According to r²SCAN, CaPb2WO6 (space group Pa-3) has an average volume per atom of 14.9 Å3/atom.

According to perturbation theory (r²SCAN), In3AsSe6 (space group P-1) has an ε_∞ (AMSET input) of 8.7.

At the r²SCAN level, the HfZrO(10-2) surface (space group P21/c) shows a specific surface energy of 1.91 J/m^2.

Measurements on BaMoO3 (Pm-3m) find a formation enthalpy of -1227 kJ/mol, or -2.543 eV per atom (give or take 0.031, at 298 K, by bomb calorimetry and emf). According to r²SCAN, BaMoO3 (space group P63/mmc) has a heat of formation of -2.61 eV atom⁻¹.

According to r²SCAN+rVV10, AgBi5Te2 (space group P-3m1) has a density ρ of 8.78 g/cc, a formation energy with respect to competing phases of 33 meV atom⁻¹, a cohesion energy of 2.70 eV atom⁻¹ and a D(E_F) of 0.058 per eV per atom.

According to linear response in r²SCAN, ZrTa2C3 (space group Immm) has a λ of 0.71.

At the HSE06 with spin-orbit coupling where it matters, averaged at 300 K level, LiZnInAsP (space group Pmm2) shows a HSE06 mean hole effective mass m_h* of 0.25 m_e.

At the r²SCAN level, Co4Sn6Te3S3 (space group R-3) (temperature: 300) shows a lattice contribution to the c-axis thermal conductivity at 300 K from Boltzmann transport theory at the r2SCAN level of 1.31 W/(m·K).

At the at 0 K, r²SCAN+rVV10 level, As2Se5 (space group Ama2) shows a max. clamped EO coefficient r_ij of 8.66 pm/V, a maximum clamped electro-optic figure of merit n³r of 161.0 pm/V and a maximum clamped electro-optic figure of merit n³r/ε (ε along the field) of 16.45 pm/V.

According to HSE06 with spin-orbit coupling, BiRuIrTeSe2 (space group Pc) has an overall single-axis fraction of the CBM spin texture (HSE06) of 68 %, a valence-band-edge valley splitting calculated with HSE06 of 0.000 meV and an offset of the smallest direct gap above the band gap from the HSE06 hybrid functional with spin-orbit interaction of 0.58 eV.

According to r²SCAN, TaV2C3 (space group P-3m1) has a shear modulus of elasticity of 217 GPa and a modulus of elasticity in tension of 524 GPa.

According to r²SCAN, the Ta2VMn3(11-20) surface (space group P-3m1) (ISPIN = 1) has a workfunction of 4.73 eV.